We ran PET-MAD-S 1.6 (machine-learned potential) on the (11-20) surface plane of ordered In0.4Al0.6P0.6As0.4 [R3m] (film thickness 8.1 Å) and found that its specific surface energy is 0.78 J m⁻². In experiments on ScN (Fm-3m), the volume is 11.39 Å³/atom (diffraction). We ran GGA-PBEsol on rock-salt ScN [Fm-3m] and found that its volume is 11.1 Å³/atom. We ran PBE+D3(BJ) on a (001)-cut slab of AuO2 (approximately 7 Å thick, with Ag on the outermost Au sites) and found that its DOS near E_F (about ±0.2 eV) is 1.476 states/eV per atom. We ran SevenNet-l3i5 (machine-learned potential) on Mn2FeSn [Ama2] (remark: without LO-TO splitting) and found that its top zone-centre optical mode is 261 cm⁻¹. We ran GGA-PBEsol on the (11-20) surface of PdNiSi4 [R-3m] (3.9 Å film) and found that its mean nearest-neighbour distance is 2.356 angstrom, its film thickness (nucleus to nucleus) is 2.249 angstrom and its minimum interatomic distance is 2.286 angstrom. We ran GGA-PBE on Nb2C [P-3m1] and found that its volume is 14.1 Å³/atom. When the (11-20) surface plane of CaMg [R-3m] (film thickness 11.1 Å) is calculated with AM05, the workfunction is 1.75 eV. We ran r²SCAN+D3(BJ) on InGaAl2SeS5 [Pm] (remark: doubtful: it includes the strain energy of another functional's geometry) and found that its formation energy referenced to the Pm phases of InGaAl2Se6 and InGaAl2S6 is 9.509 meV per atom. Experiment gives Si3N4 (P63/m) a formation enthalpy of -828 kJ/mol, or -1.226 eV/atom (powder, 298.15 K, fluorine combustion calorimetry). We ran PET-OMat-S (machine-learned potential) on beta-Si3N4 and found that its ΔE_f is -1.16 eV per atom. We ran GGA-PBEsol on a neutral native Sn interstitial in AuSn2 [Fm-3m] (calculated in a cell of 24 atoms) and found that its DOS near E_F (about ±0.4 eV) is 0.467 states/eV per atom. When a neutral As vacancy in zinc-blende AlAs [F-43m] (calculated in a cell of 32 atoms) is calculated with PBE+D3(BJ) (remark: doubtful), the net spin magnetic moment per cell is 0.342 μ_B and the maximum site-projected spin moment is 0.017 μ_B. We ran GGA-PBEsol on a neutral Cu vacancy in gamma-CuI [F-43m] (32-atom cell) and found that its mean outward relaxation of the nearest neighbours around the defect is -0.066 angstrom and its largest atomic shift in the host crystal is 0.066 angstrom. When the (10-11) surface plane of Ta2VN3 [P-62m] (film thickness 4.8 Å) is calculated with r²SCAN, the ionization potential (IP) is 3.94 eV. When undoped Ag2S (α, P21/c) is measured, the band gap is 0.9 eV (bulk, approximate value). When a N substitutional on S in Ag2S [Cmcm] (-2.4% (001) epitaxial strain, dopant fraction 1/8) is calculated with PBE+D3(BJ), the computed width of the largest electronic gap close to E_F is 0.762 eV and the computed highest occupied to lowest unoccupied eigenvalue gap is 0.000 eV. When a Si substitutional on Ga (site 2 of 2) in Ga2NbSbO8 [Cm] (on 1 of 8 sublattice sites) is calculated with r²SCAN, the energy of substitution is -0.55 eV. When the (001) surface plane of ZrS2 [P21/c] (film thickness 12.4 Å) is calculated with GGA-PBE, the CBM depth below vacuum is 4.48 eV.